How well do first-principles methods describe 3R-LiTiS2 (R-3m)?

Lattice constant a. Calculations give 3.462 Å with GGA-PBE, 3.464 Å with r2SCAN meta-GGA and 3.406 Å with GGA-PBEsol. Experiment gives 3.53 Å (3-layer polytype, powder).

Lattice constant c. Calculations give 18.38 Å with r2SCAN meta-GGA, 18.47 Å with GGA-PBE and 18.29 Å with GGA-PBEsol. Experiment gives 18.075 Å (3-layer polytype, powder).